DFT results

Compound; Symmetry; System; Functional; Remark; Result; expt.
Pd₃Li₃Al₂; Pmm2; Ag dopant on a Pd site (site 1 of 2), 1-in-12 replacement; optB86b-vdW; -; average DOS within approximately ±0.4 eV of the Fermi level 0.401 states/eV per atom; -
Sr₄Al₆O₁₃; I-43m; -; SevenNet-l3i5 (machine-learned potential); -; mean atomic volume 16.7 Å³/atom; -
Li₂MgZrO₄; I-4m2; (100) surface, 10.5 Å thick film; hybrid DFT (HSE06); -; theoretical bandgap 4.70 eV; -
zinc blende iron mononitride; F-43m; (110) surface, 4.4 Å thick film; RPBE; doubtful: it includes the strain energy of another functional's geometry; surface energy σ 1.72 J m-2; -
In₂GaAl₂As₅; R3m; (11-20) surface, 8.3 Å thick film; vdW-DF-cx; -; VBM depth below vacuum 5.08 eV; -
thallium chloride; Cmcm; Br dopant on a Cl site, 1-in-12 replacement; DFT (PBEsol); -; substitution energy 0.17 eV; -
4H-germanium; -; (0001) surface, 20.0 Å thick hydrogen-passivated film; LAK; -; VBM depth below vacuum 4.46 eV; -
Sb4Se3Te3; P2/m; -; r²SCAN+rVV10; -; mean atomic volume 30.2 Å³/atom; -
WMoSi4; C2/m; (100) surface, 4.1 Å film; DFT (PBE); -; surface energy σ 2.20 J m-2; -
MgHgSe₂; P3m1; (11-20) surface, 8.5 Å thick film; HSE06@PBE; -; EA 4.01 eV; -
NbSiAs; P4/nmm; (100) surface, 5.2 Å film; DFT (PBE); -; theoretical bandgap 0.00 eV; bulk NbSiAs (P4/nmm): band gap 0 eV (a metal, no gap)
TaMoS₄; Pm; freestanding sheet, layer count 2; DFT (LDA); -; average DOS within approximately ±0.2 eV of the Fermi level 0.450 states/eV per atom; -
A-type yttrium oxide; P-3m1; (0001) surface, 5.9 Å thick film; DFT (PBE); -; EA 2.48 eV; Y2O3 (Ia-3): electron affinity 1.84 eV
Ca₃BN₃; P4/mmm; O dopant on a N site (5-fold site), 1-in-12 replacement; DFT (PBE); -; "lattice parameter a 3.590 angstrom; c 8.164 angstrom; average nearest-neighbor distance at the doped site 1.334 angstrom; change in cell volume per atom 0.996 %"; -
alumina; R-3; -; DFT (LDA); -; theoretical direct band gap 5.804 eV; Al2O3 (hR10, R-3c): band gap 8.7 eV (ceramic, >99% purity)
ZrNb₃B₈; P6/mmm; neutral interstitial B, pure-element reservoirs, 24-atom supercell; revPBE+SOC; doubtful: it includes the strain energy of another functional's geometry; defect formation enthalpy ΔH_f 6.21 eV; -